Relaxed structures from a DFT study of La on Si's site in Si (Fd-3m)

They can include metastable forms and reference structures, such as a clean host or a free molecule. Learned potentials proposed many of the starting structures, and made any amorphous part.

A periodic cell (LaSi53, charge +2, atomic moments summing to 0.4 μB), relaxed in r2SCAN with forces of up to 0.11 eV/Å left:
54
Lattice="8.1665 -8.1665 0 8.1665 0 8.1665 0 -8.1665 8.1665" pbc="T T T"
La 8.865 -7.464 1.837
Si 4.778 -3.392 2.111
Si 6.91 -5.539 2.428
Si 2.626 -1.252 2.423
Si 8.863 -10.317 3.447
Si 6.013 -7.469 3.447
Si 3.384 -4.783 3.418
Si 7.526 -8.806 4.713
Si 10.181 -6.153 4.708
Si 4.708 -6.095 4.84
Si 2.073 -3.457 4.838
Si 7.476 -3.324 4.845
Si 4.843 -0.689 4.844
Si 6.135 -10.198 6.037
Si 8.823 -12.984 6.134
Si 11.594 -10.212 6.149
Si 3.348 -7.512 6.136
Si 8.854 -7.479 6.121
Si 6.119 -4.74 6.149
Si 7.521 -11.509 7.413
Si 4.822 -8.815 7.416
Si 12.892 -6.135 7.418
Si 10.196 -3.443 7.416
Si 10.221 -8.839 7.463
Si 1.896 -6.269 7.477
Si 7.492 -6.112 7.463
Si 4.773 -3.393 7.52
Si 7.645 -0.523 7.482
Si 6.062 -12.842 8.678
Si 3.491 -10.276 8.679
Si 11.504 -12.996 8.773
Si 8.847 -10.184 8.823
Si 14.371 -10.127 8.777
Si 6.149 -7.488 8.823
Si 11.564 -7.464 8.824
Si 8.866 -4.768 8.824
Si 10.211 -11.567 10.136
Si 12.941 -8.832 10.139
Si 4.767 -6.123 10.136
Si 7.499 -3.389 10.138
Si 7.503 -8.831 10.186
Si 10.21 -6.122 10.187
Si 14.292 -12.916 11.506
Si 11.584 -10.208 11.507
Si 8.856 -7.477 11.55
Si 11.699 -15.659 11.612
Si 8.841 -12.801 11.614
Si 6.167 -10.166 11.588
Si 12.936 -11.564 12.852
Si 10.232 -8.853 12.863
Si 7.481 -6.101 12.864
Si 11.571 -12.929 14.203
Si 14.367 -15.606 14.307
Si 8.893 -10.133 14.306

A periodic cell (LaSi127, charge +2, atomic moments summing to 0.4 μB), relaxed in r2SCAN:
128
Lattice="10.8887 -10.8887 0 10.8887 0 10.8887 0 -10.8887 10.8887" pbc="T T T"
La 11.569 -10.206 1.786
Si 7.466 -6.103 2.076
Si 4.788 -3.424 2.076
Si 9.649 -8.289 2.435
Si 2.597 -1.238 2.431
Si 6.108 -7.491 3.421
Si 3.398 -4.78 3.421
Si 11.585 -13.033 3.477
Si 8.742 -10.191 3.478
Si 10.234 -11.542 4.762
Si 12.901 -8.878 4.755
Si 4.762 -6.126 4.784
Si 7.491 -3.398 4.785
Si 7.424 -8.817 4.854
Si 10.179 -6.063 4.854
Si 2.071 -3.463 4.854
Si 4.826 -0.71 4.853
Si 8.845 -12.933 6.097
Si 3.394 -7.496 6.135
Si 6.127 -4.762 6.142
Si 11.553 -15.69 6.169
Si 14.302 -12.939 6.178
Si 6.087 -10.225 6.17
Si 11.569 -10.209 6.157
Si 8.838 -7.476 6.178
Si 10.209 -14.275 7.477
Si 7.502 -11.569 7.477
Si 12.932 -11.571 7.509
Si 4.74 -8.846 7.512
Si 10.206 -8.845 7.509
Si 15.635 -8.847 7.476
Si 2.044 -6.149 7.511
Si 7.473 -6.11 7.524
Si 12.93 -6.143 7.476
Si 4.778 -3.416 7.524
Si 10.207 -3.378 7.513
Si 7.511 -0.681 7.513
Si 8.834 -15.635 8.826
Si 6.143 -12.944 8.826
Si 11.561 -18.406 8.851
Si 14.288 -15.669 8.868
Si 11.564 -12.932 8.858
Si 17.031 -12.925 8.869
Si 3.371 -10.217 8.853
Si 8.846 -10.214 8.858
Si 14.292 -10.202 8.859
Si 6.108 -7.489 8.869
Si 11.575 -7.485 8.859
Si 8.852 -4.746 8.87
Si 10.232 -16.974 10.163
Si 7.489 -14.29 10.211
Si 12.932 -14.292 10.21
Si 10.208 -11.57 10.215
Si 15.654 -11.568 10.21
Si 4.804 -11.546 10.164
Si 1.932 -8.956 10.196
Si 18.334 -8.867 10.165
Si 7.486 -8.846 10.21
Si 12.931 -8.846 10.215
Si 4.745 -6.144 10.234
Si 10.209 -6.123 10.21
Si 15.65 -6.128 10.211
Si 7.506 -3.382 10.234
Si 12.911 -3.443 10.165
Si 10.303 -0.587 10.184
Si 8.75 -18.275 11.432
Si 3.504 -13.029 11.432
Si 14.225 -18.441 11.534
Si 19.801 -12.866 11.54
Si 6.125 -15.653 11.568
Si 17.013 -15.653 11.572
Si 11.561 -15.641 11.572
Si 8.847 -12.932 11.575
Si 14.29 -12.928 11.57
Si 6.137 -10.217 11.572
Si 11.569 -10.208 11.574
Si 17.003 -10.199 11.573
Si 8.849 -7.487 11.57
Si 14.292 -7.485 11.576
Si 11.579 -4.773 11.573
Si 12.925 -17.019 12.901
Si 10.209 -14.283 12.935
Si 15.652 -14.29 12.922
Si 7.495 -11.569 12.935
Si 12.931 -11.569 12.927
Si 18.379 -11.562 12.905
Si 4.759 -8.853 12.9
Si 10.209 -8.846 12.927
Si 15.645 -8.846 12.936
Si 7.487 -6.125 12.921
Si 12.931 -6.131 12.936
Si 10.215 -3.398 12.905
Si 17.008 -18.381 14.281
Si 14.286 -15.658 14.281
Si 8.854 -15.633 14.309
Si 19.741 -15.647 14.283
Si 6.145 -12.924 14.309
Si 11.571 -12.926 14.294
Si 17.019 -12.924 14.283
Si 8.852 -10.207 14.293
Si 14.287 -10.209 14.293
Si 11.569 -7.49 14.293
Si 14.397 -21.116 14.361
Si 11.552 -18.269 14.362
Si 15.654 -17.013 15.629
Si 12.929 -14.294 15.642
Si 18.372 -14.294 15.631
Si 15.655 -11.567 15.643
Si 7.484 -8.849 15.642
Si 10.211 -6.122 15.643
Si 10.212 -11.565 15.651
Si 12.929 -8.849 15.65
Si 14.291 -18.375 16.981
Si 19.729 -18.368 16.994
Si 17.013 -15.654 17.003
Si 8.859 -12.918 17.025
Si 14.299 -12.937 16.994
Si 11.57 -10.207 17.011
Si 17.051 -21.079 17.058
Si 11.586 -15.614 17.059
Si 12.943 -11.577 18.347
Si 10.201 -8.834 18.347
Si 18.373 -17.013 18.358
Si 15.654 -14.293 18.358
Si 19.768 -21.08 19.738
Si 16.994 -18.361 19.714
Si 14.305 -15.673 19.714
Si 11.586 -12.899 19.738

A periodic cell (LaSi127, charge +2, atomic moments summing to 0.5 μB), relaxed in r2SCAN:
128
Lattice="10.8887 -10.8887 0 10.8887 0 10.8887 0 -10.8887 10.8887" pbc="T T T"
La 11.57 -10.211 1.732
Si 7.456 -6.094 2.055
Si 4.794 -3.432 2.056
Si 9.663 -8.301 2.435
Si 2.59 -1.227 2.436
Si 6.113 -7.482 3.409
Si 3.406 -4.776 3.41
Si 11.584 -13.029 3.471
Si 8.749 -10.195 3.471
Si 10.234 -11.544 4.765
Si 12.905 -8.871 4.766
Si 7.428 -8.816 4.843
Si 4.763 -6.125 4.782
Si 10.177 -6.066 4.842
Si 2.071 -3.461 4.843
Si 7.487 -3.401 4.781
Si 4.823 -0.71 4.843
Si 8.843 -12.935 6.096
Si 3.398 -7.491 6.135
Si 6.126 -4.764 6.141
Si 11.56 -15.689 6.164
Si 14.302 -12.94 6.168
Si 6.089 -10.218 6.163
Si 11.57 -10.208 6.161
Si 8.837 -7.475 6.169
Si 10.21 -14.277 7.476
Si 7.5 -11.567 7.475
Si 12.935 -11.574 7.512
Si 4.746 -8.843 7.51
Si 10.203 -8.842 7.512
Si 15.639 -8.85 7.476
Si 2.045 -6.143 7.51
Si 7.474 -6.113 7.521
Si 12.927 -6.139 7.475
Si 4.775 -3.414 7.52
Si 10.204 -3.384 7.51
Si 7.505 -0.684 7.51
Si 8.836 -15.637 8.822
Si 6.141 -12.941 8.822
Si 11.57 -18.398 8.854
Si 14.288 -15.665 8.867
Si 11.563 -12.933 8.856
Si 17.026 -12.927 8.867
Si 3.38 -10.207 8.854
Si 8.845 -10.215 8.856
Si 14.295 -10.202 8.857
Si 6.113 -7.49 8.867
Si 11.576 -7.483 8.857
Si 8.851 -4.752 8.868
Si 10.226 -16.978 10.17
Si 7.489 -14.287 10.206
Si 12.931 -14.29 10.214
Si 10.209 -11.568 10.218
Si 15.652 -11.569 10.215
Si 4.799 -11.55 10.17
Si 1.975 -8.913 10.203
Si 18.339 -8.866 10.17
Si 7.487 -8.847 10.214
Si 12.93 -8.847 10.218
Si 4.754 -6.134 10.229
Si 10.208 -6.125 10.215
Si 15.649 -6.128 10.206
Si 7.495 -3.393 10.229
Si 12.911 -3.437 10.17
Si 10.277 -0.61 10.206
Si 8.745 -18.273 11.442
Si 3.505 -13.033 11.442
Si 19.782 -12.885 11.548
Si 14.247 -18.42 11.55
Si 6.124 -15.652 11.553
Si 17.014 -15.653 11.583
Si 11.558 -15.64 11.57
Si 8.846 -12.932 11.57
Si 14.288 -12.926 11.571
Si 6.138 -10.22 11.57
Si 11.57 -10.208 11.575
Si 17.002 -10.197 11.571
Si 8.852 -7.491 11.571
Si 14.294 -7.484 11.57
Si 11.581 -4.777 11.571
Si 12.926 -17.009 12.909
Si 10.206 -14.282 12.937
Si 15.647 -14.287 12.928
Si 7.495 -11.571 12.937
Si 12.93 -11.568 12.934
Si 18.371 -11.566 12.908
Si 4.768 -8.85 12.909
Si 10.209 -8.847 12.934
Si 15.645 -8.844 12.938
Si 7.49 -6.13 12.928
Si 12.934 -6.133 12.938
Si 10.211 -3.406 12.908
Si 17.017 -18.383 14.287
Si 14.284 -15.65 14.287
Si 19.744 -15.656 14.287
Si 8.844 -15.638 14.297
Si 6.139 -12.933 14.297
Si 11.569 -12.926 14.295
Si 17.011 -12.923 14.286
Si 8.852 -10.209 14.295
Si 14.288 -10.206 14.294
Si 11.572 -7.491 14.295
Si 14.39 -21.11 14.361
Si 11.556 -18.276 14.361
Si 15.655 -17.011 15.628
Si 18.372 -14.294 15.628
Si 12.926 -14.29 15.651
Si 10.209 -11.568 15.657
Si 15.65 -11.565 15.651
Si 7.488 -8.851 15.651
Si 12.931 -8.847 15.657
Si 10.212 -6.127 15.651
Si 14.297 -18.37 16.986
Si 19.735 -18.374 17.003
Si 17.014 -15.653 16.998
Si 8.853 -12.925 17.023
Si 14.292 -12.932 17.003
Si 11.57 -10.208 17.013
Si 17.051 -21.088 17.053
Si 11.579 -15.616 17.052
Si 18.373 -17.011 18.357
Si 15.654 -14.293 18.357
Si 12.934 -11.573 18.364
Si 10.204 -8.843 18.364
Si 19.76 -21.098 19.743
Si 16.998 -18.363 19.71
Si 14.302 -15.668 19.71
Si 11.568 -12.906 19.743

A periodic cell (LaSi53, charge +2, atomic moments summing to 0.5 μB), relaxed in r2SCAN with forces of up to 0.14 eV/Å left:
54
Lattice="8.1665 -8.1665 0 8.1665 0 8.1665 0 -8.1665 8.1665" pbc="T T T"
La 0.953 -0.452 0.742
Si 7.531 -6.19 1.932
Si 4.835 -3.596 2.05
Si 2.734 -1.201 2.793
Si 6.122 -7.473 3.358
Si 3.367 -4.833 3.432
Si 8.813 -10.271 3.531
Si 4.591 -0.8 4.621
Si 7.419 -3.466 4.731
Si 7.442 -8.812 4.774
Si 4.713 -6.189 4.791
Si 10.112 -6.042 4.789
Si 1.985 -3.525 4.834
Si 11.49 -10.255 6.14
Si 6.058 -10.172 6.132
Si 8.814 -7.474 6.13
Si 6.069 -4.797 6.117
Si 8.748 -12.98 6.174
Si 3.28 -7.454 6.202
Si 7.008 -0.813 7.099
Si 12.809 -6.105 7.449
Si 7.412 -11.552 7.469
Si 10.149 -8.856 7.477
Si 4.702 -8.807 7.517
Si 7.446 -6.12 7.48
Si 4.719 -3.431 7.471
Si 10.117 -3.347 7.537
Si 1.856 -6.123 7.598
Si 6.153 -13.043 8.773
Si 11.477 -12.921 8.823
Si 8.79 -10.217 8.836
Si 14.183 -10.201 8.839
Si 11.5 -7.489 8.828
Si 3.536 -10.333 8.915
Si 6.096 -7.472 8.856
Si 8.8 -4.772 8.861
Si 4.774 -6.03 10.144
Si 10.164 -11.543 10.206
Si 7.439 -8.856 10.194
Si 12.868 -8.812 10.206
Si 10.157 -6.14 10.209
Si 7.474 -3.356 10.178
Si 11.524 -15.418 11.538
Si 8.783 -12.943 11.495
Si 6.099 -10.267 11.519
Si 14.246 -12.844 11.57
Si 11.498 -10.163 11.567
Si 8.774 -7.485 11.559
Si 12.863 -11.501 12.923
Si 10.141 -8.805 12.944
Si 7.418 -6.098 12.878
Si 14.045 -15.569 14.092
Si 8.745 -10.213 14.223
Si 11.497 -12.838 14.297

A periodic cell (LaSi53, charge +1), relaxed in r2SCAN with forces of up to 0.15 eV/Å left:
54
Lattice="8.1665 -8.1665 0 8.1665 0 8.1665 0 -8.1665 8.1665" pbc="T T T"
Si 1.874 -0.503 1.904
Si 4.585 -3.241 2.008
Si 6.963 -5.357 2.768
Si 8.906 -10.146 3.362
Si 3.377 -4.719 3.41
Si 6.11 -7.461 3.49
Si 7.407 -3.497 4.598
Si 4.723 -0.663 4.698
Si 7.543 -8.832 4.757
Si 10.307 -6.15 4.759
Si 4.699 -6.109 4.79
Si 2.007 -3.379 4.763
Si 6.159 -10.188 6.125
Si 11.565 -10.184 6.096
Si 3.394 -7.496 6.131
Si 8.871 -7.44 6.111
Si 6.109 -4.76 6.122
Si 8.916 -12.96 6.165
Si 7.364 -1.048 7.085
Si 10.241 -3.414 7.445
Si 7.541 -11.551 7.48
Si 4.769 -8.841 7.466
Si 10.231 -8.811 7.455
Si 2.079 -6.2 7.521
Si 7.495 -6.102 7.469
Si 12.985 -6.128 7.499
Si 4.764 -3.355 7.453
Si 11.606 -12.942 8.793
Si 8.873 -10.16 8.832
Si 14.33 -10.226 8.829
Si 3.263 -10.064 8.809
Si 6.126 -7.466 8.822
Si 11.578 -7.452 8.839
Si 8.863 -4.743 8.819
La 7.809 -15.236 8.85
Si 6.009 -12.723 8.882
Si 10.316 -11.49 10.116
Si 7.492 -8.816 10.178
Si 12.997 -8.783 10.155
Si 4.784 -6.106 10.192
Si 10.217 -6.091 10.193
Si 7.541 -3.378 10.206
Si 11.549 -15.675 11.473
Si 9.089 -12.902 11.517
Si 14.338 -12.927 11.546
Si 6.085 -10.168 11.503
Si 11.664 -10.176 11.544
Si 8.863 -7.472 11.544
Si 13.005 -11.555 12.905
Si 10.254 -8.832 12.856
Si 7.535 -6.104 12.924
Si 8.939 -10.348 14.094
Si 14.287 -15.672 14.207
Si 11.651 -12.911 14.28

A periodic cell (LaSi127, charge +1), relaxed in r2SCAN:
128
Lattice="10.8887 -10.8887 0 10.8887 0 10.8887 0 -10.8887 10.8887" pbc="T T T"
La 10.568 -10.096 0.696
Si 4.726 -3.37 2.036
Si 1.978 -0.623 1.964
Si 7.406 -6.052 2.06
Si 9.744 -8.254 2.621
Si 11.601 -12.905 3.378
Si 6.092 -7.471 3.407
Si 3.383 -4.748 3.4
Si 8.773 -10.209 3.488
Si 4.729 -0.673 4.732
Si 10.229 -11.571 4.76
Si 12.959 -8.867 4.776
Si 7.42 -8.818 4.812
Si 4.737 -6.109 4.763
Si 10.2 -6.087 4.784
Si 2.014 -3.4 4.76
Si 7.467 -3.387 4.754
Si 11.553 -15.646 6.119
Si 8.84 -12.92 6.121
Si 14.274 -12.926 6.108
Si 11.561 -10.194 6.128
Si 3.385 -7.476 6.128
Si 8.842 -7.474 6.136
Si 6.115 -4.757 6.117
Si 6.09 -10.207 6.154
Si 10.191 -3.42 7.449
Si 7.412 -0.692 7.426
Si 10.202 -14.284 7.481
Si 7.478 -11.563 7.483
Si 12.922 -11.566 7.475
Si 4.74 -8.837 7.489
Si 10.2 -8.841 7.488
Si 15.652 -8.844 7.488
Si 2.016 -6.114 7.475
Si 7.47 -6.115 7.483
Si 12.928 -6.124 7.484
Si 4.74 -3.404 7.467
Si 8.843 -15.651 8.847
Si 14.276 -15.654 8.838
Si 6.121 -12.925 8.846
Si 11.559 -12.919 8.842
Si 16.982 -12.931 8.834
Si 8.835 -10.2 8.846
Si 14.277 -10.2 8.84
Si 6.111 -7.482 8.845
Si 11.561 -7.479 8.845
Si 8.842 -4.765 8.843
Si 11.612 -18.396 8.865
Si 3.396 -10.187 8.858
Si 9.891 -1.164 9.71
Si 10.236 -17.006 10.193
Si 7.48 -14.286 10.203
Si 12.923 -14.283 10.191
Si 4.751 -11.566 10.198
Si 10.197 -11.562 10.2
Si 15.63 -11.569 10.193
Si 2.021 -8.909 10.236
Si 18.377 -8.871 10.218
Si 7.472 -8.843 10.203
Si 12.92 -8.842 10.201
Si 4.741 -6.128 10.2
Si 10.199 -6.123 10.204
Si 15.662 -6.135 10.202
Si 7.428 -3.434 10.181
Si 12.97 -3.426 10.218
Si 14.273 -18.398 11.534
Si 8.766 -18.267 11.563
Si 16.983 -15.672 11.569
Si 6.076 -15.605 11.56
Si 11.563 -15.631 11.568
Si 19.692 -13.002 11.558
Si 3.375 -12.89 11.58
Si 8.835 -12.92 11.564
Si 14.277 -12.925 11.565
Si 6.107 -10.203 11.562
Si 11.558 -10.203 11.562
Si 16.98 -10.203 11.561
Si 8.835 -7.484 11.562
Si 14.281 -7.479 11.56
Si 11.567 -4.764 11.556
Si 12.965 -16.979 12.884
Si 10.198 -14.275 12.922
Si 15.656 -14.275 12.914
Si 7.472 -11.561 12.918
Si 12.919 -11.561 12.921
Si 18.366 -11.546 12.899
Si 4.744 -8.844 12.919
Si 10.198 -8.843 12.92
Si 15.633 -8.836 12.927
Si 7.477 -6.124 12.92
Si 12.925 -6.118 12.923
Si 10.228 -3.401 12.932
Si 14.258 -21.117 14.246
Si 17.003 -18.376 14.279
Si 19.732 -15.653 14.278
Si 8.839 -15.629 14.29
Si 14.305 -15.637 14.288
Si 6.109 -12.917 14.28
Si 11.563 -12.923 14.286
Si 17.031 -12.93 14.288
Si 8.835 -10.204 14.279
Si 14.281 -10.206 14.286
Si 11.563 -7.484 14.278
Si 11.685 -18.275 14.365
Si 15.657 -17.011 15.643
Si 12.931 -14.281 15.636
Si 18.385 -14.293 15.646
Si 10.199 -11.561 15.637
Si 15.664 -11.556 15.63
Si 7.477 -8.845 15.638
Si 12.925 -8.836 15.641
Si 10.205 -6.124 15.64
Si 16.968 -21.085 16.973
Si 14.3 -18.363 17.019
Si 19.732 -18.379 17.003
Si 11.582 -15.642 17.01
Si 17.014 -15.65 17.008
Si 8.836 -12.919 16.998
Si 14.312 -12.931 16.989
Si 11.567 -10.208 16.994
Si 12.975 -11.536 18.328
Si 18.385 -17.01 18.361
Si 15.659 -14.287 18.367
Si 10.233 -8.833 18.362
Si 19.685 -21.107 19.638
Si 11.701 -13.025 19.618
Si 17.034 -18.372 19.728
Si 14.311 -15.666 19.725

A periodic cell (LaSi53, atomic moments summing to 0.4 μB), relaxed in r2SCAN with forces of up to 0.16 eV/Å left:
54
Lattice="8.1665 -8.1665 0 8.1665 0 8.1665 0 -8.1665 8.1665" pbc="T T T"
Si 1.874 -0.49 1.895
Si 4.593 -3.224 2.012
Si 6.724 -5.274 2.864
Si 8.912 -10.154 3.349
Si 6.116 -7.505 3.45
Si 3.388 -4.717 3.403
Si 7.452 -3.47 4.64
Si 7.542 -8.853 4.744
Si 10.27 -6.159 4.728
Si 4.744 -0.642 4.721
Si 4.753 -6.095 4.757
Si 2.018 -3.377 4.757
Si 8.921 -12.967 6.148
Si 6.155 -10.212 6.107
Si 11.584 -10.191 6.098
Si 3.436 -7.494 6.09
Si 8.866 -7.46 6.106
Si 6.13 -4.749 6.131
Si 7.506 -0.9 7.228
Si 10.244 -3.406 7.435
Si 7.529 -11.57 7.476
Si 4.778 -8.85 7.45
Si 10.226 -8.83 7.454
Si 2.127 -6.201 7.473
Si 7.5 -6.11 7.469
Si 12.964 -6.137 7.469
Si 4.779 -3.365 7.469
Si 11.612 -12.942 8.777
Si 5.958 -12.73 8.849
Si 8.865 -10.182 8.834
Si 14.351 -10.207 8.794
Si 3.263 -10.056 8.808
Si 6.13 -7.479 8.819
Si 11.578 -7.466 8.834
Si 8.872 -4.744 8.816
La 7.908 -15.028 8.945
Si 10.268 -11.556 10.123
Si 12.986 -8.822 10.142
Si 7.488 -8.83 10.186
Si 4.779 -6.116 10.184
Si 10.222 -6.097 10.192
Si 7.535 -3.376 10.19
Si 11.551 -15.682 11.484
Si 8.974 -12.957 11.501
Si 14.344 -12.937 11.531
Si 6.094 -10.172 11.54
Si 11.632 -10.207 11.521
Si 8.872 -7.484 11.547
Si 12.988 -11.575 12.885
Si 10.259 -8.854 12.864
Si 7.53 -6.117 12.92
Si 8.911 -10.327 14.127
Si 14.323 -15.684 14.243
Si 11.621 -12.927 14.256

A periodic cell (LaSi127, atomic moments summing to 0.4 μB), relaxed in r2SCAN:
128
Lattice="10.8887 -10.8887 0 10.8887 0 10.8887 0 -10.8887 10.8887" pbc="T T T"
Si 4.691 -3.335 2.031
Si 1.931 -0.58 1.964
Si 7.368 -6.011 2.066
Si 9.49 -8.052 2.814
Si 11.6 -12.902 3.382
Si 6.089 -7.463 3.421
Si 3.38 -4.742 3.401
Si 8.781 -10.214 3.484
Si 10.201 -6.134 4.739
Si 4.743 -0.667 4.743
Si 10.227 -11.573 4.762
Si 12.957 -8.873 4.76
Si 7.431 -8.825 4.811
Si 4.73 -6.101 4.77
Si 2.016 -3.395 4.764
Si 7.466 -3.379 4.761
Si 11.555 -15.643 6.126
Si 8.836 -12.917 6.125
Si 14.279 -12.921 6.113
Si 11.562 -10.193 6.128
Si 3.382 -7.473 6.134
Si 8.839 -7.471 6.138
Si 6.113 -4.75 6.123
Si 6.091 -10.202 6.151
Si 10.196 -3.442 7.429
Si 10.198 -14.282 7.487
Si 7.473 -11.561 7.485
Si 12.924 -11.562 7.479
Si 4.745 -8.837 7.487
Si 10.198 -8.837 7.488
Si 15.652 -8.842 7.486
Si 2.018 -6.11 7.489
Si 7.475 -6.108 7.486
Si 12.924 -6.122 7.472
Si 4.748 -3.39 7.477
Si 7.444 -0.673 7.46
Si 14.283 -15.644 8.844
Si 6.118 -12.928 8.846
Si 11.559 -12.917 8.847
Si 17 -12.924 8.845
Si 3.415 -10.207 8.837
Si 8.834 -10.199 8.847
Si 14.281 -10.198 8.844
Si 6.117 -7.478 8.844
Si 11.563 -7.475 8.844
Si 8.842 -4.755 8.848
Si 11.618 -18.4 8.874
Si 8.842 -15.655 8.854
Si 10.12 -0.97 9.921
Si 10.229 -17.014 10.208
Si 7.475 -14.284 10.204
Si 12.925 -14.278 10.198
Si 4.754 -11.571 10.204
Si 10.197 -11.558 10.204
Si 15.639 -11.563 10.2
Si 2.101 -8.887 10.209
Si 18.385 -8.868 10.214
Si 7.473 -8.84 10.205
Si 12.921 -8.839 10.202
Si 4.768 -6.106 10.2
Si 10.2 -6.118 10.205
Si 15.654 -6.127 10.2
Si 7.462 -3.403 10.203
Si 12.956 -3.418 10.203
Si 14.309 -18.374 11.527
Si 19.738 -12.957 11.542
Si 8.707 -18.222 11.573
Si 6.039 -15.573 11.561
Si 11.561 -15.629 11.572
Si 17.007 -15.649 11.565
Si 3.327 -12.857 11.577
Si 8.834 -12.919 11.565
Si 14.281 -12.919 11.57
Si 6.109 -10.201 11.565
Si 11.559 -10.198 11.567
Si 16.991 -10.195 11.57
Si 8.837 -7.48 11.565
Si 14.281 -7.475 11.564
Si 11.565 -4.757 11.56
La 10.646 -20.633 11.688
Si 12.961 -16.993 12.879
Si 10.192 -14.274 12.929
Si 15.658 -14.275 12.917
Si 7.473 -11.559 12.923
Si 12.92 -11.559 12.927
Si 18.386 -11.549 12.892
Si 4.748 -8.842 12.925
Si 10.198 -8.839 12.925
Si 15.636 -8.829 12.933
Si 7.48 -6.118 12.924
Si 12.921 -6.114 12.925
Si 10.221 -3.39 12.933
Si 14.263 -21.127 14.25
Si 17.011 -18.377 14.284
Si 11.662 -18.337 14.305
Si 8.83 -15.626 14.299
Si 14.299 -15.643 14.283
Si 19.738 -15.647 14.283
Si 6.105 -12.915 14.283
Si 11.563 -12.924 14.292
Si 17.033 -12.917 14.281
Si 8.839 -10.204 14.287
Si 14.283 -10.2 14.292
Si 11.563 -7.481 14.287
Si 15.655 -17.012 15.641
Si 12.924 -14.295 15.638
Si 18.38 -14.286 15.643
Si 10.2 -11.561 15.648
Si 15.661 -11.558 15.634
Si 7.484 -8.843 15.648
Si 12.923 -8.836 15.65
Si 10.204 -6.121 15.649
Si 16.987 -21.088 16.992
Si 14.293 -18.368 17.01
Si 19.74 -18.379 17.017
Si 11.562 -15.671 16.988
Si 17.014 -15.65 17.007
Si 8.836 -12.917 17.011
Si 14.304 -12.934 16.983
Si 11.57 -10.208 17.009
Si 12.962 -11.562 18.339
Si 18.381 -17.012 18.367
Si 15.654 -14.29 18.363
Si 10.228 -8.841 18.381
Si 11.65 -13.042 19.609
Si 19.731 -21.129 19.691
Si 17.031 -18.374 19.736
Si 14.301 -15.666 19.722

A periodic cell (LaSi53, charge +2, net moment 1 μB), relaxed in HSE06:
54
Lattice="8.1665 -8.1665 0 8.1665 0 8.1665 0 -8.1665 8.1665" pbc="T T T"
La 8.861 -7.469 1.833
Si 4.776 -3.393 2.104
Si 6.914 -5.542 2.415
Si 2.623 -1.247 2.411
Si 8.859 -10.31 3.444
Si 6.02 -7.473 3.443
Si 3.386 -4.78 3.42
Si 7.528 -8.804 4.722
Si 10.179 -6.155 4.715
Si 4.712 -6.099 4.837
Si 2.069 -3.452 4.836
Si 7.479 -3.328 4.841
Si 4.838 -0.687 4.84
Si 6.134 -10.2 6.042
Si 8.833 -12.99 6.138
Si 11.598 -10.216 6.15
Si 3.342 -7.5 6.141
Si 8.854 -7.478 6.133
Si 6.116 -4.736 6.15
Si 7.53 -11.51 7.411
Si 4.821 -8.806 7.412
Si 12.891 -6.143 7.414
Si 10.189 -3.444 7.413
Si 10.226 -8.844 7.465
Si 1.893 -6.27 7.489
Si 7.488 -6.107 7.466
Si 4.774 -3.392 7.529
Si 7.646 -0.522 7.487
Si 6.057 -12.838 8.67
Si 3.495 -10.281 8.671
Si 11.501 -12.999 8.764
Si 8.85 -10.185 8.829
Si 14.376 -10.124 8.768
Si 6.148 -7.485 8.828
Si 11.566 -7.468 8.83
Si 8.863 -4.767 8.83
Si 10.218 -11.572 10.133
Si 12.948 -8.84 10.136
Si 4.762 -6.115 10.132
Si 7.492 -3.384 10.137
Si 7.504 -8.83 10.19
Si 10.211 -6.12 10.19
Si 14.296 -12.921 11.508
Si 11.579 -10.204 11.507
Si 11.693 -15.655 11.607
Si 8.846 -12.809 11.61
Si 6.163 -10.17 11.587
Si 8.857 -7.476 11.555
Si 12.938 -11.562 12.848
Si 10.232 -8.85 12.871
Si 7.483 -6.102 12.87
Si 11.574 -12.926 14.204
Si 14.371 -15.614 14.309
Si 8.886 -10.129 14.309

A periodic cell (LaSi53, charge +2, net moment 1 μB), relaxed in DD-RSH-CAM:
54
Lattice="8.1665 -8.1665 0 8.1665 0 8.1665 0 -8.1665 8.1665" pbc="T T T"
La 8.861 -7.469 1.844
Si 4.776 -3.393 2.1
Si 6.909 -5.537 2.419
Si 2.628 -1.253 2.415
Si 8.856 -10.309 3.443
Si 6.02 -7.475 3.443
Si 3.387 -4.78 3.419
Si 7.528 -8.804 4.722
Si 10.179 -6.156 4.714
Si 4.712 -6.098 4.836
Si 2.069 -3.452 4.835
Si 7.478 -3.328 4.84
Si 4.839 -0.687 4.839
Si 6.134 -10.2 6.043
Si 8.834 -12.992 6.139
Si 3.339 -7.499 6.142
Si 8.854 -7.478 6.133
Si 11.599 -10.217 6.15
Si 6.115 -4.735 6.151
Si 7.532 -11.51 7.409
Si 4.822 -8.804 7.411
Si 12.89 -6.145 7.412
Si 10.187 -3.444 7.412
Si 10.226 -8.844 7.464
Si 1.887 -6.276 7.494
Si 7.488 -6.107 7.464
Si 4.774 -3.392 7.533
Si 7.651 -0.517 7.491
Si 6.057 -12.837 8.667
Si 3.496 -10.281 8.668
Si 11.498 -13.002 8.761
Si 8.85 -10.185 8.829
Si 14.379 -10.121 8.765
Si 6.148 -7.485 8.829
Si 11.565 -7.469 8.83
Si 8.862 -4.767 8.83
Si 10.219 -11.573 10.131
Si 12.948 -8.841 10.135
Si 4.762 -6.114 10.13
Si 7.491 -3.384 10.135
Si 7.504 -8.83 10.189
Si 10.211 -6.121 10.189
Si 14.295 -12.92 11.507
Si 11.579 -10.204 11.507
Si 11.692 -15.653 11.606
Si 8.848 -12.809 11.609
Si 6.163 -10.17 11.586
Si 8.857 -7.476 11.556
Si 12.938 -11.562 12.848
Si 10.232 -8.85 12.87
Si 7.482 -6.101 12.87
Si 11.573 -12.926 14.205
Si 14.373 -15.615 14.31
Si 8.885 -10.127 14.31
